ScPt7 (space group Fm-3m); GGA-PBEsol; atomic volume 15.2 Å3/atom
AlO8RbSe2 (space group P-3m1), at 4 GPa; r²SCAN; atomic volume 14.2 Å3/atom
C4F6 (space group R-3m); HSE06+D3(BJ); atomic volume 14.9 Å3/atom
AlGa4NP4 (space group P1), -0.8% biaxial strain in the (001) plane; GGA-PBEsol; atomic volume 17.8 Å3/atom
CdZn4O5 (space group I4/mmm), +2% biaxial strain in the (001) plane; GGA-PBEsol; atomic volume 10.7 Å3/atom
antiperovskite InNSc3; HSE; atomic volume 17.7 Å3/atom [measured: volume 17.60 Å³/atom (diffraction)]
MnSn6 (space group Cmcm); r²SCAN; atomic volume 25.5 Å3/atom
Co3Ru7 (space group C2/m); GGA-PBEsol; atomic volume 12.4 Å3/atom
Hf3Ti3CoSeS (space group P-6); GGA-PBEsol; atomic volume 15.9 Å3/atom
lanthanum titanium trioxide (space group P63/mmc); GGA-PBEsol; atomic volume 14.0 Å3/atom [measured: LaTiO3 (Pm-3m): volume 12.05 Å³/atom (diffraction)]
beta-cristobalite-type GeO2 (space group I-42d); GGA-PBEsol; atomic volume 16.1 Å3/atom [measured: GeO2 (P42/mnm): volume 9.22 Å³/atom (diffraction)]
CoNi5 (space group P4/mmm), +1.5% biaxial strain in the (001) plane; PET-OMat-S (machine-learned potential); atomic volume 10.9 Å3/atom
Fe4CoNi3 (space group P4/mmm); r²SCAN; atomic volume 11.2 Å3/atom
Ta2W4Mo (space group R-3m), -1.2% uniaxial strain along [0001]; GGA-PBEsol; atomic volume 16.1 Å3/atom
lanthanum cobaltate (space group R-3c); PET-OMat-S (machine-learned potential); atomic volume 11.5 Å3/atom [measured: LaCoO3 (Pm-3m): volume 11.15 Å³/atom (diffraction)]
Co3Pd5 (space group P4/mmm), +3% biaxial strain in the (001) plane; MEAM (force field); atomic volume 13.7 Å3/atom